Calculated properties

Crystal & Space group & System & Method & Remark & Result & lab value \\
\hline
La$_{2}$Ti$_{2}$O$_{7}$ pyrochlore & - & - & DFT-PBEsol & - & V/N 12.7 Å³ per atom & La2Ti2O7 (P21): volume = 12.65 Å³/atom (diffraction) \\
SiSn & R-3m & - & PET-OMat-S (machine-learned potential) & - & V/N 27.6 Å³ per atom & - \\
Ti$_{2}$Ru$_{3}$Al$_{3}$ & P$\bar{4}$m2 & (100) biaxial strain, ε = -0.8% & PET-OMat-S (machine-learned potential) & - & E$_{strain}$ 0.594 meV/atom; mean in-plane normal stress in the tension-positive convention -0.901 GPa & - \\
GaAl$_{2}$P$_{3}$ & P3m1 & (0001) biaxial strain, ε = -2.4% & DFT (LDA) & - & lowest zone-center optical phonon frequency (negative if imaginary) 79.32 cm⁻¹; average high-frequency dielectric constant 9.013 & - \\
Si$_{4}$Ge$_{3}$C & Pm & - & DFT-PBEsol & - & heat of formation 0.29 eV/atom & - \\
cuprite-type Ag$_{2}$O & - & (110) biaxial strain, ε = -0.8% & DFT-PBEsol & - & E$_{strain}$ -0.113 meV/atom; mean in-plane normal stress in the tension-positive convention 0.095 GPa & - \\
ScLu$_{2}$AlO$_{6}$ & P$\bar{6}$m2 & - & MACE-MPA-0+D3(BJ) (machine-learned potential) & - & B$_{0}$ 171 GPa & - \\
GeBiSbS$_{4}$ & I$\bar{4}$m2 & - & DFT-PBE & - & heat of formation -0.18 eV/atom & - \\
ordered AlP$_{0.25}$As$_{0.5}$Sb$_{0.25}$ & Amm2 & - & DFT-PBEsol & - & V/N 23.8 Å³ per atom & - \\
WTeO$_{6}$ & P4/mmm & - & HSE06@PBE & - & theoretical direct band gap 2.921 eV & - \\
MgAl$_{2}$O$_{4}$ & R3m & (0001) biaxial strain, ε = -0.5% & LAK & - & average electron effective mass 0.39 mₑ & - \\
fluorite-type LuH$_{2}$ & - & - & WC & without LO-TO splitting & highest Γ-point phonon frequency 1237 cm⁻¹ & highest zone-centre phonon = 1200 cm⁻¹ (powder, Raman spectroscopy) \\
hexagonal GeSb$_{2}$Te$_{4}$ & - & - & PET-OMAD-S (machine-learned potential) & doubtful: it includes the strain energy of another functional's geometry & heat of formation -0.02 eV/atom & formation enthalpy = -79.14 kJ/mol (layered tetradymite-like, 298 K, silver-saturated, extrapolated from 455-505 K, EMF of galvanic cells) \\
Li2TaNbO6 & R3 & - & DFT-PBE & - & theoretical direct band gap 3.566 eV & - \\
MnSeO$_{4}$ & Pnma & - & rev-vdW-DF2 & not the ground state & maximum local spin moment 4.418 μ_B & ordered moment = 5 μB (CuSO4 type, for Mn, neutron diffraction) \\
C15 ZrCo2 & Fd-3m & - & DFT-PBE & - & heat of formation -0.33 eV/atom & formation enthalpy = -107 kJ/mol (298 K, direct synthesis calorimetry) \\
SiSbAsO7 & P63 & at 10 GPa & HSE06@PBE & - & theoretical E$_{g}$ 4.08 eV & - \\
Hf$_{2}$Ta$_{3}$C$_{5}$ & R$\bar{3}$m & under 3 GPa pressure & PET-MAD-S 1.6 (machine-learned potential) & - & V/N 11.5 Å³ per atom & - \\
B$_{4}$N$_{3}$Sb & Pmm2 & - & PBE+D3(BJ) & - & heat of formation 0.15 eV/atom & - \\
C15 MgZn$_{2}$ & - & (001) biaxial strain, ε = -2% & DFT-PBEsol & - & average DOS within approximately ±0.2 eV of the Fermi level 0.234 states/eV per atom; mean in-plane normal stress in the tension-positive convention -3.237 GPa & - \\
LiPd$_{2}$FeO$_{4}$ & C2/m & - & DFT (LDA) & - & magnetic moment per atom 0.28 μB/atom & - \\
MgZnSiO4 & Imma & - & MACE-MPA-0 (machine-learned potential) & without LO-TO splitting & highest Γ-point phonon frequency 775 cm⁻¹ & - \\
3R-InSe & - & - & rev-vdW-DF2 & - & B$_{0}$ 26 GPa & bulk modulus = 35 GPa (3-layer polytype, ultrasonic measurement) \\
ordered CuIn$_{0.5}$Al$_{0.5}$O$_{2}$ & C2/m & - & DFT-PBE & - & average electron effective mass 0.50 mₑ & - \\
ordered W$_{0.5}$Mo$_{0.5}$SeTe & P$\bar{6}$m2 & - & PBE+D3(BJ) & - & orientationally averaged effective hole mass (harmonic average) 0.588 mₑ & - \\
Nb$_{2}$O$_{5}$ & P2$_{1}$/m & - & PBE+D3(BJ) & - & lowest zone-center optical phonon frequency (negative if imaginary) 88.80 cm⁻¹ & - \\
IrNi$_{7}$Si$_{4}$ & P$\bar{3}$m1 & - & PET-OMat-S (machine-learned potential) & - & B$_{0}$ 216 GPa & - \\
GeO$_{2}$ & P6$_{2}$22 & under 6 GPa pressure & WC & - & theoretical E$_{g}$ 3.80 eV & GeO2 (rutile, P42/mnm) at ambient pressure: band gap = 4.68 eV \\
ordered PbMo$_{0.5}$W$_{0.5}$O$_{4}$ & I$\bar{4}$ & -2% [110] uniaxial strain & DFT-PBE & doubtful & average electron effective mass 1.27 mₑ & - \\
NaTl-type LiZn & - & - & PET-OMAD-S (machine-learned potential) & - & B$_{0}$ 47 GPa & - \\
ZrCo$_{3}$B$_{2}$ & P6/mmm & +1% [11$\bar{2}$0] uniaxial strain & DFT-PBEsol & - & lowest zone-center optical phonon frequency (negative if imaginary) 152.1 cm⁻¹ & - \\
W$_{3}$CrO$_{12}$ & Pmmm & - & DFT-PBEsol & - & V/N 13.1 Å³ per atom & - \\